When Ba5(BO3)3F (Pnma) is calculated with r2SCANh, the calculated band gap is 5.5 eV. Experiment gives Ba5(BO3)3F (Pnma) an optical gap of 5.42 eV (orthorhombic, Sr5(BO3)3F type, single crystal, 80 K, optical absorption).

When B1 PbSe (geometry from r2SCAN plus rVV10 nonlocal correlation) is calculated with QSGW, the calculated band gap is 1.0 eV. Experiment gives it a band gap of 0.28 eV (direct).

We ran BLYP on EuZnGeS4 (Fddd) and found that its calculated band gap is 0.0 eV. In the lab, EuZnGeS4 (orthorhombic, Fdd2) shows a band gap of 2.26 eV (single crystal).

We ran hybrid DFT (HSE06) on chalcopyrite LiInTe2 (I-42d) (geometry from r2SCAN plus rVV10 nonlocal correlation) and found that its calculated band gap is 2.3 eV. Experimentally, it has a band gap of 1.5 eV (tetragonal, direct).

When perovskite KTaO3 is calculated with DFT (PBE), the calculated band gap is 2.2 eV. In experiments on KTaO3 (Pm-3m), the band gap is 3.4 eV.

We ran r2SCANh on cesium mercury tin selenide (Cs2HgSn3Se8) (P2_12_12_1) and found that its calculated band gap is 2.1 eV. When it is measured, the band gap is 1.96 eV (orthorhombic).

We ran vdW-DF-cx on 2H-WSe2 (P6_3/mmc) and found that its calculated band gap is 0.9 eV. In the lab, it shows a band gap of 1.2 eV (2H, bulk, indirect).

We ran r2SCAN+U+rVV10 on tolbachite (CuCl2) (C2/m) and found that its calculated band gap is 1.5 eV.

When chalcopyrite MgSiP2 (I-42d) (on the r2SCAN structure) is calculated with r2SCAN0, the calculated band gap is 2.8 eV. Experimentally, MgSiP2 (I-42d) has a band gap of 2.34 eV (chalcopyrite, UV-vis-NIR transmittance).

When β-alumina (NaAl11O17) is calculated with B3LYP, the calculated band gap is 6.8 eV. As measured, it has a band gap of 6.0 eV (β-alumina).

When Ba3P3O10Cl (Pca2_1) (single point on the r2SCAN geometry) is calculated with CAM-B3LYP, the calculated band gap is 10.1 eV.

We ran HSE06+D3 on tetragonal BiOCl and found that its calculated band gap is 3.6 eV. In experiments on it, the band gap is 3.46 eV (experimental value quoted from Springer Materials).

When AgPd(IO3)3 (P-1) is calculated with revPBE+D3, the calculated band gap is 1.5 eV.

We ran r2SCANh on BeAl6O10 (P21/c) and found that its calculated band gap is 7.4 eV.

When CsTa3O6(SeO3)2 (P-3m1) (single point on the r2SCAN geometry) is calculated with HSE06 with spin-orbit coupling, the calculated band gap is 4.1 eV.

We ran G0W0 from r2SCAN on lanthanum rhodium oxide (LaRhO3) (Pnma) (single point on the r2SCAN geometry) and found that its calculated band gap is 1.6 eV. Measurements on LaRhO3 (Pnma) find a band gap of 1.6 eV.